Simulation summary

Task: estimate the PET-MAD-S 1.6 (machine-learned potential) result for Sc5Nb2O12 in C2/m (-1% biaxial strain in the (100) plane).
Answer: volume per atom 11.5 Å3/atom

Task: estimate the HISS+SOC result for Be2CdZnTe4 in P3m1.
Answer: volume per atom 26.8 Å3/atom

Task: estimate the PBEsol result for ZnGa2SiAs4 in I-42m (-1% biaxial strain in the (100) plane).
Answer: volume per atom 21.7 Å3/atom

Q: What does HSE06 give for NiTi in P2_1/m?
A: The volume per atom is 13.4 Å3/atom.
Measurements on it find a volume of 13.64 Å³/atom (diffraction).

Task: estimate the r²SCAN+SOC result for MgLaAg2 in R-3m.
Answer: volume per atom 24.0 Å3/atom

Q: What does r²SCAN+SOC give for Ta3HfW2 in P4/mmm?
A: The volume per atom is 17.9 Å3/atom.

Q: What does HSE06 give for In3Ga2P4Sb in R3m?
A: The volume per atom is 25.2 Å3/atom.

Q: What does PBEsol give for CoB in Cmcm?
A: The volume per atom is 7.6 Å3/atom.
When CoB (Pnma) is measured, the volume is 7.86 Å³/atom (diffraction).

Task: estimate the SevenNet-l3i5 (machine-learned potential) result for Cs3YNb2O8 in P-3m1.
Answer: volume per atom 21.6 Å3/atom

Task: estimate the HSE06 result for Mg2C in Fm-3m.
Answer: volume per atom 13.2 Å3/atom

Q: What does HSE06 give for YPdP in P63/mmc (+1% biaxial strain in the (0001) plane)?
A: The volume per atom is 18.9 Å3/atom.

Q: What does r²SCAN give for stannite copper zinc tin sulfide?
A: The volume per atom is 19.8 Å3/atom.
In the lab, Cu2ZnSnS4 (I-4) shows a volume of 20.02 Å³/atom (293 K, diffraction).

Task: estimate the HSE06+D3(BJ) result for Mo2S2SeTe in Cm (-2% biaxial strain in the (100) plane).
Answer: volume per atom 18.0 Å3/atom

Task: estimate the rMS-RPBEl result for AgAuO2 in Pmmm.
Answer: volume per atom 15.8 Å3/atom

Q: What does r²SCANh give for scheelite-type scandium vanadate (+0.75% biaxial strain in the (001) plane)?
A: The volume per atom is 10.4 Å3/atom.
In experiments on unstrained ScVO4 (I41/amd), the volume is 11.72 Å³/atom (diffraction).

Q: What does r²SCAN give for ZnSi in Pnma?
A: The volume per atom is 16.7 Å3/atom.

Q: What does MACE-MPA-0 (machine-learned potential) give for Hf3Pt2 in C2/m?
A: The volume per atom is 21.0 Å3/atom.

Task: estimate the HSE06 result for Ca4Bi6O13 in Amm2 (at 10 GPa).
Answer: volume per atom 14.6 Å3/atom

Q: What does LDA give for CuAl in Pm-3m (+1.6% biaxial strain in the (001) plane)?
A: The volume per atom is 12.5 Å3/atom.
Experiment gives unstrained CuAl (C2/m) a volume of 14.03 Å³/atom (diffraction).

Q: What does HSE06 give for NbRhNi2 in P4/mmm?
A: The volume per atom is 12.8 Å3/atom.

Task: estimate the HSE06 result for Ge3Si6C in Cm.
Answer: volume per atom 18.7 Å3/atom

Q: What does PBEsol give for Rb2TeSOF4 in Cm?
A: The volume per atom is 20.1 Å3/atom.

Q: What does r²SCAN give for Al5P3Bi2 in R3m?
A: The volume per atom is 24.7 Å3/atom.

Q: What does SevenNet-0 (machine-learned potential) give for Al2C in P6_3/mmc?
A: The volume per atom is 13.0 Å3/atom.

Q: What does LDA give for Pb3ZnSeTe3 in Pm?
A: The volume per atom is 32.8 Å3/atom.

Q: What does r²SCAN give for Al3N2Sb in P3m1?
A: The volume per atom is 15.7 Å3/atom.

Task: estimate the rMS-RPBEl result for Ba2Sr2SSe3 in Pmmm.
Answer: volume per atom 34.2 Å3/atom

Task: estimate the rVV10 result for NbS2F2 in P-1 (at 2 GPa).
Answer: volume per atom 16.1 Å3/atom

Q: What does r²SCAN give for Li3H3I2ClBr3 in Cm (-0.5% biaxial strain in the (001) plane)?
A: The volume per atom is 25.7 Å3/atom.

Q: What does PBEsol give for BaSc2As2 in I4/mmm?
A: The volume per atom is 25.7 Å3/atom.

Task: estimate the BLYP result for ScCu4In in F-43m (+2.4% uniaxial strain along [001]).
Answer: volume per atom 15.9 Å3/atom

Task: estimate the PET-MAD-S 1.6+D3(BJ) (machine-learned potential) result for scheelite-type strontium molybdate in I4_1/a.
Answer: volume per atom 14.4 Å3/atom
In experiments on it, the volume is 14.55 Å³/atom (diffraction).